First-principles data

Compound; Space group; System; Theory; Remark; Result; measured
In3GaSe4; P3m1, no. 156; -1% biaxial strain in the (0001) plane; PBE+D3(BJ); -; calculated band gap 0.55 eV; -
Al2O3; R3m; +1.5% biaxial strain in the (0001) plane; DFT (PBEsol); -; volume per atom 9.3 Å^3/atom; unstrained Al2O3 (R-3c): volume = 8.47 Å³/atom (diffraction)
NbMo2; P-3m1, no. 164; -; PET-OMAD-S (machine-learned potential); without LO-TO splitting; top zone-centre optical mode 225 cm-1; -
WMoGe2Si2; Amm2, no. 38; -; PET-OMAD-S (machine-learned potential); without LO-TO splitting; top zone-centre optical mode 360 cm-1; -
hexagonal-diamond Ge; -; -; DFT (PBEsol); -; volume per atom 23.0 Å^3/atom; Ge (Fd-3m): volume = 22.64 Å³/atom (298 K, diffraction)
CSi3; P-4m2; -; DFT (PBEsol); -; lowest optical phonon frequency at Γ (imaginary shown as negative) 178.3 cm-1; -
MgCu2; I4/mmm, no. 139; -; DFT (PBE); -; enthalpy of formation -0.06 eV atom⁻¹; MgCu2 (Fd-3m): formation enthalpy = -35 kJ/mol (by solution calorimetry in liquid aluminium)
WMoAl10; P312, no. 149; -1% uniaxial strain along [11-20]; DFT (PBEsol); -; volume per atom 15.1 Å^3/atom; -